First-principles data

1. Si3Ge2Sn(11-20) slab [#156], H-passivated thin film, t = 8.0 Å: LDA electron affinity 3.5 eV
2. BiSbTe3 [P2/m], sheet, 1 layer: PBE+D3 electron affinity 3.7 eV
3. rock salt CaSe(110) slab, film 4.2 angstroms in thickness: LDA electron affinity 2.7 eV; vs observed: CaSe (Fm-3m): electron affinity = 2.32 eV (temperature dependence of conductivity and thermionic emission)
4. InSc2N3(010) slab [#71], film 9.2 angstroms in thickness: PBE electron affinity 2.9 eV
5. ordered Sr0.5Ca0.5H2, film with its surfaces parallel to the (010) planes, film thickness ~14 Å, plane indexed on the ordered lattice, Cl replacing the outermost H atoms: PBEsol electron affinity 2.5 eV
6. ordered Ga0.5Al0.5As(110) slab [#31], film 3.6 angstroms in thickness: LDA electron affinity 4.7 eV
7. BiNaO2(001) slab [#15], film 9.6 angstroms in thickness: HSE06@PBE electron affinity 2.4 eV
8. GeSc2SeTe3(010) slab [#44], film 8.8 angstroms in thickness: revPBE electron affinity 4.0 eV
9. SnMgN2(11-20) slab [#160], film 10.1 angstroms in thickness: PBE electron affinity 4.7 eV
10. zinc blende Si0.5Ge0.5(110) slab [#216], H-passivated thin film, t = 3.9 Å: r2SCAN electron affinity 2.7 eV
11. zinc-blende AlAs [F-43m], (110) surface, 4.0 Å film: r2SCAN+D3(BJ) electron affinity 3.6 eV; vs observed: AlAs (zincblende, F-43m): electron affinity = 3.5 eV (298 K)
12. SnSiC2 [P63mc], (11-20) surface, 5.0 Å film: RPBE electron affinity 4.3 eV